| crystal | space group | system | method | remark | result | measured |
|---|---|---|---|---|---|---|
| reidite (ZrSiO4) | - | - | HSE06 | - | calculated bandgap 6.00 eV | ZrSiO4 (body-centred tetragonal, I41/amd): band gap = 6.5 eV (approximate) |
| VGaF6 | R-3, No. 148 | - | SevenNet-l3i5 (machine-learned potential) | without LO-TO splitting | top zone-centre optical mode 637 1/cm | - |
| ZnS | P3m1, No. 156 | - | DD-r2SCANH | - | calculated direct gap E_g,dir 3.910 eV | ZnS (sphalerite, F-43m): band gap = 3.7 eV (0 K) |
| PdNiGe2 | Pmc2_1, No. 26 | - | r²SCAN | - | electron-phonon coupling constant λ 0.278; electron mean free path at 300 K 10.55 nm | - |
| TaTi2W2Mo | Amm2, No. 38 | - | GAM | - | V/N 16.5 Å^3/atom | - |
| Rb2AuCl | Fm-3m | - | PBEsol | - | static relative permittivity 9.7 | - |
| Hg3STe2 | Imm2, No. 44 | lattice fixed to that of Cd3STe2 | r²SCAN | without LO-TO splitting | top zone-centre optical mode 244 1/cm | - |
| RuPd2Al3 | P4/mmm, No. 123 | - | HISS | - | density of states N(E) averaged over approximately E_F ± 0.4 eV 0.196 states/eV per atom | - |
| Ba3MoO6 | C2/m | - | HISS+SOC | - | V/N 16.6 Å^3/atom | - |
| CuIn4AlTe8 | P-42m | - | r²SCAN | - | harmonic mean of the directional hole effective masses 0.316 m_0 | - |
| MgHfSb | P4/nmm, No. 129 | - | PET-OMAD-S (machine-learned potential) | - | shear modulus (VRH average) 33.25 GPa; VRH-averaged elastic modulus E 86.33 GPa; elastic stiffness coefficient c11 99.87 GPa; elastic stiffness coefficient c12 60.60 GPa; elastic stiffness coefficient c13 43.21 GPa; elastic stiffness coefficient c33 151.6 GPa | - |
| CaZnP | C2/m, No. 12 | +1% uniaxial strain parallel to [010] | LDA | - | V/N 19.9 Å^3/atom | - |
| chalcopyrite CuBSe2 | I-42d | +1.5% biaxial strain in the (001) plane | r2SCAN+D3(BJ) | - | static relative permittivity 9.8 | - |
| YTi2N3 | I4/mmm, No. 139 | - | r²SCAN | - | a-axis lattice constant 3.191 angstrom; lattice constant c 13.29 angstrom; density 5.561 g/cm³; ⟨d_NN⟩ 2.085 angstrom; shortest center-to-vertex distance in the Y coordination polyhedron 2.256 angstrom; longest center-to-vertex distance in the Y coordination polyhedron 2.348 angstrom | - |
| YAu2As2 | P-3m1 | - | PBEsol | - | density of states N(E) averaged over approximately E_F ± 0.2 eV 0.275 states/eV per atom; elastic stiffness coefficient c11 174.7 GPa; elastic stiffness coefficient c12 86.58 GPa; elastic stiffness coefficient c13 57.03 GPa; elastic stiffness coefficient c33 134.4 GPa; elastic stiffness coefficient c44 -2.81 GPa | - |
| ordered Cd0.5Zn0.5Te | Cm, No. 8 | - | PBEsol | - | heat of formation -0.38 eV/atom | - |
| ordered KTe0.5S1.5 | Cc, No. 9 | - | HSE06 | - | calculated bandgap 3.19 eV | - |
| zircon-type YAsO4 | I4_1/amd, No. 141 | - | r²SCAN | - | calculated bandgap 4.72 eV | - |
| ordered AgIn0.5Ga0.5O2 | P-3m1, No. 164 | - | r²SCAN | - | heat of formation -1.31 eV/atom | - |
| InAl4Sb5 | I-4m2 | - | EV93 | - | harmonic mean of the directional hole effective masses 0.191 m_0 | - |
| ordered InP0.4As0.4Sb0.2 | Cm, No. 8 | +1.6% uniaxial strain parallel to [100] | HISS+SOC | - | V/N 28.1 Å^3/atom | - |
| La2Ir3Ge | R-3m | - | HSE06 | - | V/N 18.9 Å^3/atom | - |
| SnB2O3F2 | P31m, No. 157 | - | HSE06 | - | calculated bandgap 5.81 eV | band gap = 5.1 eV (powder, UV-vis reflectance) |
| Mg2Sn | P63/mmc | on the lattice of Mg2Ga | r²SCAN | doubtful | density of states N(E) averaged over approximately E_F ± 0.2 eV 0.335 states/eV per atom | - |